Crystal; Symmetry; System; Theory; Calculated Eg (direct) [eV]; measured
cesium mercury gallium telluride (CsHg₂GaTe₄); I222, no. 23; (0 0 1) surface plane, 14.1 Å slab; HSE06; 2.249; -
ilmenite ZnSnO₃; -; (101̄1) surface plane, 4.4 Å slab; HSE06; 3.333; bulk ZnSnO3 (R-3): optical gap = 3.7 eV (at an unstated temperature, by optical absorption)
lithium oxide (LiO); Pnma, no. 62; -; HISS; 6.828; LiO (P63/mmc): optical gap = 3.0 eV (powder, 295 K, UV/Vis diffuse reflectance)
tantalum tin oxide (Ta₂SnO₆); C2/m, no. 12; -; LDA; 2.742; -
SrGeTeO6; P312; -; HSE06; 5.416; -
Li2CN2; I4/mmm; (100) surface, 5.5 Å film; PBEsol; 3.520; -
TiGeO₄; I4̄m2, no. 119; (1 0 0) surface plane, 3.7 Å slab; HSE06; 5.769; -
NaLiSeO₄; I4̄, no. 82; (1 0 0) surface plane, 7.9 Å slab; HSE06; 5.947; -
beryllium mercury telluride (BeHg₄Te₅); -; (010) film, with a thickness of about 9 Å, orientation given in the ordered crystal's own axes; PBEsol; 0.850; -
SrHSBr; P63mc; (11-20) surface, 7.0 Å film; HSE12s; 4.289; -
Ga3AlAs3Sb; R3m; (11-20) surface, 10.2 Å film; PBEsol+D3(BJ); 0.903; -
lead cadmium telluride (Pb₃CdTe₄); R3̄m, no. 166; (112̄0) surface plane, 4.5 Å slab; PBEsol; 1.239; -
Hf₃TiS₅Se₃; Cm, no. 8; sheet, 1 ML; HSEsol; 1.207; -
sodium lithium zinc telluride (NaLiZnTe₂); P3m1, no. 156; (112̄0) surface plane, 6.6 Å slab; PBEsol; 1.909; -
yttrium scandium copper oxide (YScCu₂O₄); P3̄m1, no. 164; -; HSE06; 3.848; -
scandium indium telluride (ScInTe₃); Cmc2₁, no. 36; -; rVV10; 0.405; -
lithium zirconium fluoride (Li₂ZrF₆); P3̄1m, no. 162; (112̄0) surface plane, 5.0 Å slab; HSE06; 8.718; -
tin oxide (Sn₂O₃); C2/m, no. 12; sheet, 1 ML; rVV10; 2.104; -
barium tin telluride (BaSn₅Te₆); C2/m, no. 12; (0 1 0) surface plane, 20.4 Å slab; sX-LDA; 0.593; -
lanthanum sulfide (La₂S₃); C2/m, no. 12; (0 1 0) surface plane, 6.3 Å slab; HSE06; 3.220; bulk La2S3 (γ, Th3P4-defect structure, I-43d): optical gap = 2.9 eV
layered hexagonal MgMoN₂; -; (112̄0) surface plane, 7.2 Å slab; HSE06; 0.765; -
In₄P₃As; R3m, no. 160; -; HSE06; 1.007; -
BaNb2O6; Pbam; (100) surface, 9.1 Å film; r2SCAN+D3(BJ)-ATM; 3.396; bulk BaNb2O6 (C2221): band gap = 3.84 eV (powder, diffuse reflectance)
MgCdSSe; Pmc2₁, no. 26; (0 1 0) surface plane, 21.5 Å slab; mTASK; 3.499; -